Calculated properties

Crystal  Symmetry  System  Method  Remark  Result  observed
arsenic pentaselenide  Fdd2  -  MS0  doubtful: it includes the strain energy of another functional's geometry  energy of formation -0.07 eV per atom  -
Al2N3Y  Imm2  -  PET-OMat-S+D3(BJ) (machine-learned potential)  -  energy of formation -1.46 eV per atom  -
Au5Ti  Cmmm  5 GPa  r²SCAN  -  density of states within about 0.2 eV of the Fermi level 0.541 states/eV per atom; spin polarisation near the Fermi level 26.38 %; largest spin moment on one atom 0.784 μB  -
NbO-type tungsten mononitride  -  -  LDA  -  volume 11.1 Å³ per atom  WN (P-6m2): volume 10.23 Å³/atom (diffraction)
Al2InN3  I-4m2  uniaxially strained by -1.5% along [110]  DD-r2SCANH  -  calculated band gap 3.42 eV  -
CaTl2I4  C2/m  -3.6% uniaxial strain along [010], other dimensions held  PBEsol  doubtful  longest distance from I to its first shell of neighbours 3.459 Å  -
Cu3NaS2  P-3m1  -  PET-OMAD-S (machine-learned potential)  -  lowest optical phonon at the zone centre (negative if imaginary) -33.44 cm⁻¹  -
S2TeZn3  Imm2  -  HISS  -  calculated smallest direct gap 2.617 eV  -
Li2TlGaS4  I-4  on the lattice of Li2TlGaSe4  HSE06  -  calculated smallest direct gap 2.464 eV  -
Pb4SnTe5  I4/mmm  -  optB88-vdW  -  volume 36.1 Å³ per atom  -
SrNi2Si2  I4/mmm  -3.6% biaxial strain in the (001) plane, other dimensions held  HSE06  -  density of states within about 0.2 eV of the Fermi level 0.455 states/eV per atom; energy relative to the unstrained cell 28.71 meV/atom; mean in-plane stress, positive in tension -7.141 GPa  -
AgGeNO  Pmmn  -  WC  -  density of states within about 0.2 eV of the Fermi level 0.163 states/eV per atom  -
PTaZr  P-62m  -  AM05  -  volume 16.4 Å³ per atom  -
Ba2SeTe  P4/mmm  -  PBEsol+D3  -  volume 37.9 Å³ per atom  -
GeSiTi2Zr2  P4mm  +1% (001) biaxial strain  HISS  -  lowest optical phonon at the zone centre (negative if imaginary) 134.5 cm⁻¹  -
gamma-copper(I) iodide  -  1 GPa  HSE06  -  calculated smallest direct gap 2.781 eV  CuI (γ, cubic, F-43m) at ambient pressure: band gap 3.12 eV (direct, at low temperature)
AlFe3V2  P4/mmm  -  AM05  -  net moment 0.13 μB per atom  -
ordered Sn0.25Si0.75S2  P-4  -  r²SCAN  doubtful  hole mass (harmonic mean over directions) 1.349 m_e  -
ordered Ga2Te1.5Se1.5  P1  8 GPa  HISS  -  calculated smallest direct gap 2.100 eV  -
CuRhTe4  P2/m  uniaxially strained by -1.6% along [100]  HSEsol  -  density of states within about 0.2 eV of the Fermi level 0.259 states/eV per atom  -
Mg2OsRuO8  P2  -  HSE03  doubtful  calculated band gap 0.54 eV  -
Au2InSb2Sn  R3m  -  LDA  -  calculated band gap 0.00 eV  -
ZrNiAuAl  P-6m2  -  EAM (force field)  -  volume 17.8 Å³ per atom  -
Sc2SSe2  Immm  -  LDA  -  bulk modulus 63 GPa  -